First-principles data

According to r2SCAN with the gap of HSE06, with independent particles, orthorhombic strontium bismuth vanadium oxide (Sr₂BiVO₆) (Cmc2₁, orthorhombic) has a thin-film extinction coefficient (k) at λ = 248 nm of 0.17 and a film RI at 248 nm of 2.59. At the HSE06 level, NaBC4N4 (Fd-3m) shows a computed bandgap of 8.2 eV. According to r2SCAN+DMFT at 600 K with J = 0.3 eV and a fixed double counting, paramagnetic, with an assumed rate for phonons, tetragonal manganese cobalt silicide (Mn₃Co₄Si) (I4/mmm, tetragonal) (j: 0.3, double counting: fixed, bands: r2scan, kelvin: 600) has a paramagnetic ρ_DMFT(600 K) of 57 μΩ cm. According to r2SCAN, the (001) face of monoclinic magnesium nickel silicide (Mg₃NiSi₃) (C2/m, monoclinic) (no spin) has an E_vac − EF of 4.3 eV. According to r2SCAN, the (041) face of orthorhombic cesium samarium cadmium telluride (CsSmCdTe₃) (Cmcm, orthorhombic) has a surface energy γ of 0.3 J/m2. At the PBEsol level, the (105) surface of Pd4Cu3Al2 (I4/mmm) shows a surface energy γ of 1.8 J/m2. According to r2SCAN+rVV10, trigonal BiSb₂Se₃ (P-3m1, trigonal) has a light transmittance τv of a layer of thickness 10 nm under daylight illumination of 12 %, a −ε′/ε″ (1550 nm) of 0.00, a reflectance R at λ = 1550 nm of 47 % and an absolute reflectance anisotropy between polarizations at 1550 nm of 1 points. According to r2SCAN, SrCu3Si2 (P6/mmm) has a bulk modulus K of 94 GPa. According to r2SCAN, tetragonal Cu₆ZnFe₂Ge₃S₁₂ (I-4, tetragonal) has a largest atomic magnetic moment of 3.20 μ_B, a saturation magnetization of 0.00 T and a lowest energy among non-FM spin configurations, referenced to FM of -6 meV per magnetic atom. At the r2SCAN level, hexagonal Mn₆Si₂B (P-62m, hexagonal) shows a largest atomic magnetic moment of 2.65 μ_B and a saturation magnetization of 1.50 T. At the r2SCAN+U level, α-Sr₂VO₄ shows a bulk modulus K of 131 GPa. Experiment gives Sr2VO4 (I4/mmm) a bulk modulus of 135 GPa (powder, Vinet fit). According to r2SCAN+rVV10, HfSe3 (P21/m) has a mean atomic volume of 24 Å³ per atom. According to r2SCAN, a (211)-oriented cubic intermetallic UNi₄Pt surface (F-43m, cubic) has a surface energy γ of 2.3 J/m2. At the PBEsol level, orthorhombic intermetallic FePt₅ (Cmmm, orthorhombic) shows a mean spin polarization of the phonon-limited electrical conductivity of 34 %, a maximum spin polarization of the phonon-limited current over all directions of 45 %, an absolute value of the average spin polarisation of the phonon-limited current of 34 % and a minimum eigenvalue of the electron-phonon resistivity tensor ρe-ph at room temperature of 11.21 μΩ cm. According to HSE06 with spin-orbit coupling where it matters, triclinic Cs₂PSe₅ (P-1, triclinic) has an average electron effective mass of 1.17 m_0. At the r2SCAN level, orthorhombic molybdenum nickel boride (Mo₃NiB₃) (Cmcm, orthorhombic) shows a volumetric mass density of 8.78 g/cm3, an energy above the convex hull of competing phases of -3 meV atom⁻¹, a cohesive energy of 6.24 eV/atom and a total DOS at the Fermi energy of 0.35 per eV per atom.